Simulation summary

crystal, symmetry, theory, volume from auxiliary-field quantum Monte Carlo [Å3/atom], relative AFQMC correction to the equilibrium volume [%], bulk modulus K calculated with AFQMC [GPa], measured
defect chalcopyrite ZnGa2Te4, I-4, AFQMC on the volume (with the RPA's size correction), 30.14, 0.2, 38, "ZnGa2Te4 (alloy, I-42m): bulk modulus 39.8 GPa (295 K, diamond-anvil X-ray diffraction to 12.1 GPa)"